First-principles data

| Formula | Space group | Case | Functional | Remark | Result | experiment |
|---|---|---|---|---|---|---|
| titanium nickel tin (TiNiSn) | Amm2 | - | SevenNet-l3i5 (machine-learned potential) | - | formation energy -0.21 eV/atom | - |
| NaMnAs | P4/nmm | +6.75% shear strain between [110] and [001] | r²SCANh | - | calculated smallest direct gap 1.909 eV; largest spin moment on one atom 4.119 μB | unstrained NaMnAs (P4/nmm): ordered moment 4.01 μB (powder, for Mn, 14 K, neutron diffraction) |
| Sr3ZrHfTiO9 | Amm2 | +1.5% biaxial strain in the (100) plane | LDA | - | hole mass (harmonic mean over directions) 1.374 m_e; energy relative to the unstrained cell 6.287 meV/atom; mean in-plane stress, positive in tension 5.255 GPa | - |
| Sr2ZrPbO6 | P4mm | - | LDA | doubtful: it includes the strain energy of another functional's geometry | formation energy -2.81 eV/atom | - |